We ran MACE-MPA-0 (machine-learned potential) on TiVO4 (Pc) and found that its volume is 10.6 Å³/atom.
When HfZr5Si2O16 (I-4m2) is calculated with MACE-MPA-0+D3(BJ) (machine-learned potential), the volume is 10.8 Å³/atom.
We ran MACE-MPA-0 (machine-learned potential) on NaLaOSe (R3m) and found that its volume is 22.1 Å³/atom.
We ran PET-OMat-S+D3(BJ) (machine-learned potential) on In6Ga6S6Te5Se (P31m) and found that its volume is 27.6 Å³/atom.
We ran SevenNet-0 (machine-learned potential) on In2Al2SiO8 (C2/m) and found that its volume is 11.3 Å³/atom.
When Sn3SiS4Se4 (P1) is calculated with MACE-MPA-0 (machine-learned potential), the volume is 29.6 Å³/atom.
When GeSb2Te4 (R-3m) is calculated with PBE, the volume is 31.2 Å³/atom.
We ran PET-OMAD-S (machine-learned potential) on TaPbSe2 (P-6m2) and found that its volume is 23.7 Å³/atom. Measurements on it find a volume of 23.96 Å³/atom (diffraction).
We ran PBEsol on InAl2P2As (P3m1) and found that its volume is 22.8 Å³/atom.
We ran SevenNet-0+D3(BJ) (machine-learned potential) on BiSbSe2Te (R3m) and found that its volume is 28.9 Å³/atom.
We ran MACE-MPA-0 (machine-learned potential) on In3Al2GaN6 (Cm) and found that its volume is 13.3 Å³/atom.
We ran PET-MAD-S 1.6 (machine-learned potential) on Ga2PAs (P3m1) and found that its volume is 21.5 Å³/atom.